Compound	Symmetry	Case	Theory	Remark	Result	experiment
LaCrCl2F4	I4/mmm	antiferromagnetic order between adjacent (001) planes	PBEsol	-	net magnetization 0.00 Bohr magnetons per atom	-
rock-salt YN	Fm-3m	+1.5% uniaxial strain along [001], other dimensions held	MACE-MPA-0 (machine-learned potential)	-	E_strain 3.032 meV/atom; uniaxial stress σ (positive in tension) 4.254 GPa	-
Ti3VS6Se2	P3m1	-	LDA	-	density of electronic states g(E) within roughly 0.4 eV on either side of the Fermi level 0.567 states/eV per atom; spin polarization ratio near the Fermi energy -5.69 %; max. atomic spin moment m_s 0.661 μ_B	-
Cs2AgCl	Cmcm	-	SevenNet-0 (machine-learned potential)	-	bulk elastic modulus 15 GPa	-
Ru3Ir2NiAl2	P4/mmm	-	PET-OMat-S (machine-learned potential)	-	bulk elastic modulus 234 GPa	-
Ag2CO3	P21/m	-	sX-LDA	-	computed electronic band gap 1.86 eV	band gap = 2.36 eV (monoclinic, powder, UV-vis diffuse reflectance)
CaLaPt2Si4	Amm2	-	PBEsol	-	ΔH_f -0.96 eV atom⁻¹	-
Ti2AsPSe8	C2/m	biaxially strained by -2.4% in the (001) plane	r2SCAN+D3(BJ)	-	maximum first-shell bond length around selenium 2.623 Å; strain along the (001) plane normal 0.980 %	-
beta-CuCNS	R3m	+0.8% uniaxial strain along [11-20]	DSH	-	computed electronic band gap 4.68 eV	CuCNS (β, R3m): optical gap = 3.6 eV (p-type, absorption edge at 345 nm, diffuse reflectance)
Cr5NiTe8	P2/m	-	HSE06	doubtful	computed electronic band gap 0.00 eV	-
MgAl2Nb6C3	Cm	Cm chemical order, 33% hetero-pairs	PBEsol	-	volume per atom 14.7 A^3/atom	-
MnCdAl2	I4/mmm	-	HSE06	not the ground state	computed electronic band gap 0.00 eV	-
VCoGe2	P4/nmm	-	SevenNet-0 (machine-learned potential)	doubtful: it relaxed to a cell whose proportions differ from the given one's by over 8%	ΔH_f -0.23 eV atom⁻¹	-
BaPdP	P63/mmc	-	MACE-MPA-0 (machine-learned potential)	-	isotropic shear modulus μ (Hill approximation) 27.38 GPa; modulus of elasticity (Hill average) 72.27 GPa; second-order elastic constant C11 118.5 GPa; second-order elastic constant C12 63.31 GPa; second-order elastic constant C13 40.23 GPa; second-order elastic constant C33 90.08 GPa	-
C14H14N4O6	P-1	at 0.5 GPa	DD-RSH-CAM	-	computed electronic band gap 5.83 eV	-
ZrCo2Zn	Fm-3m	-	PBEsol	-	bulk elastic modulus 180 GPa	-
MgCu2I4	I-42m	-	LDA	-	harmonic average of the effective mass of holes over crystal directions 0.591 m_e	-
HfZrNb2O8	Cm	-	r²SCAN	-	average nearest-neighbor distance at the 6-coordinate Nb site 2.067 Å	-
Ba2Ag2ZnO2Se2	I4/mmm	-	LDA+U	-	conduction-band effective mass 0.11 m_e	-
Ga3AsTe3	R3m	-	r²SCAN	doubtful: it relaxed to a cell whose proportions differ from the given one's by over 8%	computed electronic band gap 0.00 eV	-
CuGaOTe	P4/nmm	-	SevenNet-l3i5 (machine-learned potential)	-	volume per atom 16.0 A^3/atom	-
Sn9Ge3Si8	C2	under uniaxial strain of +2% in the [001] direction	HSE06	-	computed minimum direct energy gap 0.369 eV	-
Na2CoSe2	Ibam	↑↑↓ spin order	PBEsol	-	net magnetization 0.19 Bohr magnetons per atom	-
C34H44	P-1	at 0.5 GPa	HSE06+D3	-	volume per atom 7.9 A^3/atom	C34H44 (P-1) at ambient pressure: volume = 8.63 Å³/atom (223 K, diffraction)